Calculated properties

| Crystal | Symmetry | Case | Theory | Remark | Result | measured |
|---|---|---|---|---|---|---|
| Ba$_{2}$SiSe$_{4}$ | P2$_{1}$/m | - | r²SCAN+rVV10 | - | volume 30.0 Å³/atom | - |
| pyrochlore Tc$_{2}$Sm$_{2}$O$_{7}$ | - | - | a test of r²SCAN's magnetic order (no splitting calculated) | - | mean altermagnetic splitting in HSE06 0.000 eV | - |
| Co$_{2}$MnTaB$_{6}$ | Amm2 | - | DFT (r2SCAN) | - | shear modulus 178 GPa; Young's modulus 434 GPa | - |
| Mo$_{2}$MgO$_{7}$ | P4$_{2}$/m | - | DFT (r2SCAN) | - | volume 35.7 Å³/atom | Mo2MgO7 (P21/c): volume = 15.68 Å³/atom (diffraction) |
| LiAc2TaO6 | P21/m | - | DFT (r2SCAN) | - | net magnetic moment 0.00 μB/atom | - |
| TiV2Ni4Pt3 | C2/m | - | DFT (r2SCAN) | - | volume 12.9 Å³/atom | - |
| NbSBr | R3m | - | DFT (r2SCAN) | - | volume 22.9 Å³/atom | - |
| Al$_{2}$Sc$_{3}$N$_{4}$ | P3m1 | - | DFT (r2SCAN) | - | volume 11.9 Å³/atom | - |
| CeAgCs$_{2}$Br$_{6}$ | Fm-3m | - | DFT (r2SCAN) | - | formation energy -1.83 eV/atom | - |
| Rh$_{5}$TiAs | P4/mmm | - | DFT (r2SCAN) | - | bulk modulus 228 GPa | - |
| Bi$_{2}$Mg$_{7}$Sm$_{2}$Sb$_{5}$ | P-3m1 | - | DFT (r2SCAN) | - | formation energy -0.62 eV/atom | - |
| Cr$_{2}$S$_{3}$ | Pbcn | - | DFT (PBE) | - | formation energy -0.67 eV/atom | Cr2S3 (phase not stated): formation enthalpy = -432.3 kJ/mol (298.15 K) |
| Fe$_{4}$Nd$_{3}$LaO$_{12}$ | Pm | - | r²SCAN+U | - | density 6.82 g/cm³; energy above competing phases 1 meV/atom | - |
| SnK$_{3}$RbO$_{3}$ | P1 | - | the learned potential PET-MAD | - | height above the crystal of the lowest other structure found, as a learned potential alone relaxes both -39 meV per atom | - |
| TlS | R-3m | - | r²SCAN+rVV10 | - | volume 24.7 Å³/atom | TlS (I4/mcm): volume = 25.76 Å³/atom (diffraction) |
| thortveitite-type V$_{2}$Mn$_{2}$O$_{7}$ | - | - | hybrid DFT (HSE06) | - | calculated least direct gap 2.93 eV; density 3.80 g/cm³ | density = 3.8 g/cm³ (thortveitite type, X-ray); V2Mn2O7 (phase not stated): smallest direct gap = 1.75 eV (film, UV-visible absorption) |
| InCuCs$_{2}$Br$_{6}$ | Fm-3m | - | r²SCAN+rVV10 | - | net magnetic moment 0.00 μB/atom | - |
| Mn$_{3}$Se$_{4}$ | Fd-3m | - | r²SCAN+rVV10 | the magnetic order is undecided | largest atomic moment 4.15 μB; magnetisation 0.61 T; size of the spin polarisation at Fermi level 100 %; lead of parallel spins over the best other order -3 meV per magnetic atom | - |
| NaNH$_{4}$ | Cc | - | DFT (r2SCAN) | - | density 1.13 g/cm³; cohesive energy 2.81 eV/atom | - |
| IrOsSbTe3 | P21 | - | DFT (r2SCAN) | - | bulk modulus 136 GPa | - |
| SrLiP | P6$_{3}$/mmc | - | r²SCAN+rVV10 | - | net magnetic moment 0.00 μB/atom | - |
| BeLi$_{4}$N$_{2}$ | Immm | - | hybrid DFT (HSE06) | - | calculated least direct gap 2.58 eV | - |
| Co$_{2}$KSe$_{2}$ | I4/mmm | - | DFT (PBE) | - | largest atomic moment 0.94 μB; magnetisation 0.24 T; size of the spin polarisation at Fermi level 39 %; lead of parallel spins over the best other order 8.7 meV per magnetic atom | ordered moment = 0.72 μB (single crystal, for Co, SQUID-VSM magnetisation) |
| PtPdS$_{2}$ | Pmmm | - | HSE06 with spin-orbit coupling | - | calculated band gap 0.96 eV | - |
| ZnAl2Te4 | P21/m | - | r²SCAN+rVV10 | - | formation energy -0.51 eV/atom | - |
| Ru$_{9}$Ta$_{5}$Ti$_{4}$ | P-3m1 | - | DFT (PBE) | - | volume 15.4 Å³/atom | - |
| CsI$_{3}$ | Cmcm | - | DFT (PBE) | - | volume 64.0 Å³/atom | CsI3 (Pnma): volume = 47.45 Å³/atom (diffraction) |
| Rh$_{3}$P | Pnma | - | DFT (r2SCAN) | - | volume 13.5 Å³/atom | - |
| CsTl3F4 | R3m | - | hybrid DFT (HSE06) | - | calculated least direct gap 3.68 eV | - |
| InAg$_{3}$Cs$_{4}$Te$_{4}$Cl$_{2}$ | C222 | - | DFT (r2SCAN) | - | net magnetic moment 0.00 μB/atom | - |
| YV6Sn6 | P6/mmm | - | r²SCAN+rVV10 | - | formation energy -0.30 eV/atom | - |
| Mn$_{2}$CoF$_{6}$ | P-31m | transition: Curie | r²SCAN+U fit to orders, Monte Carlo | - | Curie temperature by the fit to orders 72 K | - |